According to HSE06 hybrid DFT, Ba₃NiO₄ (#167) (-1.2% uniaxial strain parallel to [11-20]) (remark: without LO-TO splitting) has a maximum zone-center phonon frequency (no LO-TO splitting) of 601 cm^-1.
According to r2SCAN meta-GGA, CuNi3In4 (Im-3m) (remark: without LO-TO splitting) has a maximum zone-center phonon frequency (no LO-TO splitting) of 198 cm^-1.
According to GGA-PBEsol, Ti2Pt2GeSi (P-4m2) (remark: without LO-TO splitting) has a maximum zone-center phonon frequency (no LO-TO splitting) of 340 cm^-1.
According to HSE06 hybrid DFT, MnAlH₆ (#148) (remark: doubtful: it relaxed to a cell whose proportions differ from the given one's by over 8%; without LO-TO splitting) has a maximum zone-center phonon frequency (no LO-TO splitting) of 1909 cm^-1.
At the GFN1-xTB (tight binding) level, In5P3As2 (C2) (remark: without LO-TO splitting) shows a maximum zone-center phonon frequency (no LO-TO splitting) of 342 cm^-1.
At the GGA-PBEsol level, ordered In₀.₅Al₀.₅Se (#160) (remark: without LO-TO splitting) shows a maximum zone-center phonon frequency (no LO-TO splitting) of 342 cm^-1.
At the r2SCAN meta-GGA level, TiRh3 (Pm-3m) (-3% uniaxial strain along [111]) (remark: without LO-TO splitting) shows a maximum zone-center phonon frequency (no LO-TO splitting) of 248 cm^-1.
At the HSE06+D3(BJ) level, 1T-PdSe₂ (remark: without LO-TO splitting) shows a maximum zone-center phonon frequency (no LO-TO splitting) of 251 cm^-1. In the lab, PdSe2 (orthorhombic puckered pentagonal layered, Pbca) shows a highest zone-centre phonon of 271.5 cm⁻¹ (300 K, Raman).
At the GGA-PBEsol level, B2 CoAl (remark: without LO-TO splitting) shows a maximum zone-center phonon frequency (no LO-TO splitting) of 340 cm^-1.
According to PET-MAD-S 1.6 (machine-learned potential), IrCu₈ (#139) (remark: without LO-TO splitting) has a maximum zone-center phonon frequency (no LO-TO splitting) of 232 cm^-1.
According to r2SCAN meta-GGA, Cs₂Hg₃Pb₂S₈ (#2) (remark: without LO-TO splitting) has a maximum zone-center phonon frequency (no LO-TO splitting) of 342 cm^-1.
According to GGA-PBEsol, ScRhNiCu (#216) (remark: without LO-TO splitting) has a maximum zone-center phonon frequency (no LO-TO splitting) of 231 cm^-1.
According to GFN1-xTB (tight binding), InGa₃P₃Sb (#160) ((0001) in-plane biaxial strain of +1%, no out-of-plane cell relaxation) (remark: without LO-TO splitting) has a maximum zone-center phonon frequency (no LO-TO splitting) of 346 cm^-1.
According to r2SCAN meta-GGA, WRu₃Si₄ (#146) (shear strain of +1.5% between the [11-20] and [1-100] directions) (remark: without LO-TO splitting) has a maximum zone-center phonon frequency (no LO-TO splitting) of 438 cm^-1.
According to r2SCAN meta-GGA, TlS3Cl (R3m) (remark: without LO-TO splitting) has a maximum zone-center phonon frequency (no LO-TO splitting) of 568 cm^-1.
According to PET-MAD-S 1.6+D3(BJ) (machine-learned potential), Li₂TiF₆ (#162) (remark: without LO-TO splitting) has a maximum zone-center phonon frequency (no LO-TO splitting) of 596 cm^-1.
At the PET-MAD-S 1.6 (machine-learned potential) level, Sc₂In₂S (#166) (-1.5% uniaxial strain parallel to [11-20]) (remark: without LO-TO splitting) shows a maximum zone-center phonon frequency (no LO-TO splitting) of 357 cm^-1.
At the GFN1-xTB (tight binding) level, InGa₃P₂As₂ (#156) (under 2 GPa) (remark: without LO-TO splitting) shows a maximum zone-center phonon frequency (no LO-TO splitting) of 369 cm^-1.
According to HSE06 hybrid DFT, TiSi2-type RuAl₂ (+1.5% uniaxial strain parallel to [010]) (remark: without LO-TO splitting) has a maximum zone-center phonon frequency (no LO-TO splitting) of 481 cm^-1.
At the GGA-PBEsol level, rhombohedral double perovskite Ba₂BiSbO₆ (remark: without LO-TO splitting) shows a maximum zone-center phonon frequency (no LO-TO splitting) of 665 cm^-1.
At the r2SCAN meta-GGA level, TlGaPAs (#160) (at the lattice parameters of InGaPAs) (remark: without LO-TO splitting) shows a maximum zone-center phonon frequency (no LO-TO splitting) of 365 cm^-1.
According to PET-MAD-S 1.6 (machine-learned potential), KRhS₂ (#164) (remark: without LO-TO splitting) has a maximum zone-center phonon frequency (no LO-TO splitting) of 319 cm^-1.
According to PET-OMat-S+D3(BJ) (machine-learned potential), HfSn₂GeO₈ (#44) (remark: without LO-TO splitting) has a maximum zone-center phonon frequency (no LO-TO splitting) of 777 cm^-1.
At the r2SCAN meta-GGA level, LaNiAl4Ge2 (R-3m) (+1% biaxial strain in the (0001) plane) (remark: without LO-TO splitting) shows a maximum zone-center phonon frequency (no LO-TO splitting) of 337 cm^-1.